First-principles data

In the lab, ZrO2 (P21/c) shows a volume of 11.74 Å³/atom (diffraction). According to r2SCAN, ZrO2 (P4/nmm, No. 129) has an average volume per atom of 10.5 Å^3/atom.
According to r2SCAN+rVV10, SnIr2O7 (Cmc2_1, No. 36) has an average volume per atom of 11.5 Å^3/atom.
According to r2SCAN+rVV10, Ni2GaAlS5 (P3m1, No. 156) has an average volume per atom of 18.0 Å^3/atom.
According to r2SCAN+rVV10, Zr2Te3F2 (P-1) has an average volume per atom of 25.4 Å^3/atom.
At the r2SCAN+U level, Y2MgSiO6 (P2_1/c, No. 14) shows an average volume per atom of 12.3 Å^3/atom.
According to r2SCAN, In3C (P2_1/m, No. 11) has an average volume per atom of 22.4 Å^3/atom.
In experiments on VO2 (P42/mnm), the volume is 9.77 Å³/atom (diffraction). According to r2SCAN, rutile VO2 (P4_2/mnm, No. 136) has an average volume per atom of 9.7 Å^3/atom.
According to r2SCAN+rVV10, TiMoCo2Ge2 (P-42c) has an average volume per atom of 14.4 Å^3/atom.
According to r2SCAN+rVV10, BiGaZrO5 (C2, No. 5) (no spin) has an average volume per atom of 12.8 Å^3/atom.
According to r2SCAN, TbH3 (Pmmn, No. 59) has an average volume per atom of 8.9 Å^3/atom.
According to r2SCAN, SrNbWO6 (P4/mmm, No. 123) has an average volume per atom of 13.4 Å^3/atom.
In experiments on NaMnO2 (C2/m), the volume is 10.70 Å³/atom (diffraction). At the r2SCAN+U level, alpha-NaMnO2 shows an average volume per atom of 10.8 Å^3/atom.
At the r2SCAN+rVV10 level, CaV2O6 (C2/m, No. 12) shows an average volume per atom of 13.4 Å^3/atom.
According to r2SCAN+rVV10, TcClF3 (Imm2, No. 44) has an average volume per atom of 15.3 Å^3/atom.
According to r2SCAN, CaPtOF2 (P-3m1, No. 164) has an average volume per atom of 14.3 Å^3/atom.
At the r2SCAN level, Mg3ZrO5 (Pmma) shows an average volume per atom of 11.0 Å^3/atom.